Simulation summary

barium monosilicide [Cmcm] by PBEsol (remark: doubtful) -> room-temperature resistivity 63.3 micro-ohm cm
TiAgIr2 intermetallic [P4/mmm] by PBEsol -> room-temperature resistivity 27.6 micro-ohm cm
ruthenium oxide [P42/mnm] by PBEsol -> room-temperature resistivity 39.6 micro-ohm cm [observed: resistivity = 28 μΩ cm (295 K)]
Ga2PAs [R-3m] by PBEsol -> room-temperature resistivity 24.0 micro-ohm cm